Computed values

| formula | symmetry | system | theory | result | experimental value |
|---|---|---|---|---|---|
| SnTiSe4 | C2/m, no. 12 | two-dimensional structure, 3 monolayers | DFT-LDA | workfunction 6.00 eV | - |
| Al6PAs4Sb | P3m1 | - | DFT (PBE) | lattice parameter a 4.084 Å; c-axis lattice parameter 20.03 Å | - |
| ZnO (zinc oxide) | - | - | Tersoff (force field) | average volume per atom 11.8 Å^3/atom | volume 11.90 Å³/atom (298 K, diffraction) |
| CdBr2 | - | Au substituting for Cd in a sheet, 1 in 12 | r2SCAN meta-GGA | substitution energy 3.04 eV | - |
| (11-20) GeSi3C3Sn surface | P3m1, no. 156 | 6.7 Å thick film | DFT (PBEsol) | mean nearest-neighbor separation 1.942 Å; slab thickness d between the centres of the outermost atoms 6.657 Å; minimum nearest-neighbour distance 1.787 Å | - |
| Al2Na2K4As3P | Cm, no. 8 | - | PET-OMat-S (machine-learned potential) | K_0 22 GPa | - |
| Pb2Sn2SeS3 | P4/mmm, no. 123 | - | DFT (PBE) | mass density 6.412 g/cc; mean nearest-neighbor separation 2.987 Å; lattice parameter a 5.987 Å; c-axis lattice parameter 5.974 Å; mean separation ⟨d⟩ between lead and its 6 closest neighbors 2.991 Å; mean separation ⟨d⟩ between tin and its 6 closest neighbors 2.991 Å | - |
| alpha-AuSe | C2/m | sheet, 2 layers | PBE+D3(BJ) | energy of cleavage 0.53 J/m² | - |